DFT results

According to DFT-LDA, Sr₆IrO (P-31m) has an average volume per atom of 35.1 Å3/atom.
According to SevenNet-0+D3(BJ) (machine-learned potential), bismuth selenoiodide (P2₁/m) (remark: doubtful: it relaxed to a cell whose proportions differ from the given one's by over 8%) has an average volume per atom of 33.8 Å3/atom. Experiment gives BiSeI (Pnma) a volume of 32.34 Å³/atom (293 K, diffraction).
According to HSE, RhCu₂Al₃ (P-3m1) has an average volume per atom of 13.2 Å3/atom.
According to GGA-PBEsol, NbRh3B (Pm-3m) has an average volume per atom of 13.3 Å3/atom.
According to r²SCAN+rVV10, CS2 (P42/mnm) (+2.25% biaxial strain in the (001) plane) has an average volume per atom of 26.6 Å3/atom.
According to r²SCAN, titanium monosulfide (P6₃/mmc) has an average volume per atom of 14.8 Å3/atom. When TiS (P63/mmc) is measured, the volume is 15.18 Å³/atom (diffraction).
At the GGA-PBEsol level, RbVS₂O₈ (C2/m) shows an average volume per atom of 14.5 Å3/atom.
At the r²SCAN level, W2RuNi (P4/mmm) shows an average volume per atom of 13.9 Å3/atom.
According to GGA-PBEsol, ordered ZnSiAs₀.₅PSb₀.₅ (P1) has an average volume per atom of 21.3 Å3/atom.
At the TM level, Ga₂Al₂NAs₃ (P-4m2) shows an average volume per atom of 19.4 Å3/atom.
At the PET-MAD-S 1.6 (machine-learned potential) level, K₂TaBr₆ (Fm-3m) (+0.75% biaxial strain in the (001) plane) shows an average volume per atom of 31.9 Å3/atom.
At the HSE level, wolframite-type nickel molybdate (+1.6% uniaxial strain along [010]) shows an average volume per atom of 10.7 Å3/atom.
At the DFT-LDA level, ScRh₄In₃ (R-3m) shows an average volume per atom of 15.8 Å3/atom.
At the GGA-PBEsol level, SrLaCu₂Al₁₂ (I4/mmm) shows an average volume per atom of 19.1 Å3/atom.
At the PET-OMat-S+D3(BJ) (machine-learned potential) level, Te₂Se (R3m) (-1.2% biaxial strain in the (0001) plane) shows an average volume per atom of 28.9 Å3/atom.
At the GGA-PBEsol level, ordered Ta₀.₅Nb₀.₅Pd₂ (Cmmm) (+1% biaxial strain in the (001) plane) shows an average volume per atom of 15.8 Å3/atom.